First-principles data

DD-RSH-CAM run on MgGeO3 (magnesium metagermanate) (Pmma) finished: calculated electronic band gap = 5.53 eV [lab value: MgGeO3 (Pbca): optical gap 5.68 eV (polycrystal, 295 K, diffuse reflectance)]
DFT-LDA run on W5Fe (P4/mmm) finished: total magnetic moment per atom = 0.33 μB/atom
SCAN+rVV10 run on KAs4O6I (P6/mmm) finished: calculated electronic band gap = 2.90 eV
r²SCAN run on Mg2Zn3O5 (I4/mmm), +3% biaxial strain in the (001) plane finished: calculated electronic band gap = 2.10 eV [lab value: Zn0.6Mg0.4O (alloy, wurtzite, P63mc): optical gap 4.35 eV (film, 298 K, direct-gap plot, excitonic edge, barrier layer, optical transmittance)]
r²SCAN run on ordered Sc0.5In0.5N (P-4m2) finished: mh* (harmonic average over directions) = 1.121 m_0
r2SCAN+SOC run on ZrPdGa (P-6m2), at the lattice parameters of NbPdGa finished: mean magnitude of the group velocity on the Fermi surface = 5.435 10⁵ m/s
DFT-LDA run on Li4NCl (R-3m), +1% biaxial strain in the (0001) plane, other dimensions held finished: energy relative to the unstrained structure = 0.844 meV/atom, mean in-plane normal stress in the tension-positive convention = 1.310 GPa
HSE03 run on Cu2CdPbS2Se2 (C2), +1.2% shear strain between [010] and [100] finished: energy relative to the unstrained structure = 0.338 meV/atom, τ = 0.379 GPa
GGA-PBEsol run on Ti3WPd2 (Cmmm) finished: density of states within about 0.2 eV of the Fermi energy = 0.940 states/eV per atom
PET-OMAD-S (machine-learned potential) run on Rh2PdZn3 (P4/mmm), at a pressure of 4 GPa finished: lowest Γ-point phonon frequency excluding acoustic modes (imaginary reported as negative) = 110.3 cm-1
optB86b-vdW run on MnPb2 (I4/mcm), +3% [110]/[001] shear strain finished: total magnetic moment per atom = 0.00 μB/atom
N12 run on CuPtAl2 (Cmmm) finished: lowest Γ-point phonon frequency excluding acoustic modes (imaginary reported as negative) = 110.5 cm-1
AM05 run on Ba2PI (R-3m) (remark: without LO-TO splitting) finished: highest Γ-point phonon frequency = 204 cm-1
TM run on InNi2Si2 (I4/mmm) finished: density of states within about 0.2 eV of the Fermi energy = 0.487 states/eV per atom
DD-r2SCANH+SOC run on CaSn3O4 (P-62c) finished: calculated electronic band gap = 2.58 eV
PBE0 run on CsHS (I4mm) finished: calculated electronic band gap = 4.67 eV
SCAN+rVV10 run on LaPtSi (I41md) finished: density of states within about 0.2 eV of the Fermi energy = 0.648 states/eV per atom
revPBE0 run on PbGeSeTe (R3m) finished: calculated lowest direct bandgap = 1.352 eV
HSE run on ordered Rb0.5K0.5ZnP (P-3m1) finished: calculated electronic band gap = 1.52 eV
PBEsol+D3 run on Mg3Sb2 (P-3m1) finished: calculated lowest direct bandgap = 1.233 eV
PET-OMAD-S (machine-learned potential) run on Ni2B (dinickel boride) (I4/mcm), under uniaxial strain of +2.4% in the [001] direction finished: cell volume per atom = 8.6 Å3/atom [lab value: unstrained Ni2B (I4/mcm): volume 8.82 Å³/atom (diffraction)]
r²SCAN run on MgZr3N (Pmmm), at 12 GPa finished: lattice parameter a = 3.213 Å, b-axis length = 4.324 Å, cell length c = 6.241 Å, mass density = 5.974 g/cm3, average nearest-neighbor distance = 2.374 Å, minimum first-shell distance around Zr = 2.162 Å
PBEsol+DMFT run on Zr5Cr (Cmmm) finished: largest screened d-shell local moment in the paramagnetic phase = 2.722 μ_B, maximum short-time (τ = 0) d-shell moment = 3.197 μ_B
r²SCAN run on PtNiCuAl3 (P3m1) finished: ρλ figure of merit for c-axis transport = 16.64 10⁻¹⁶ Ω m²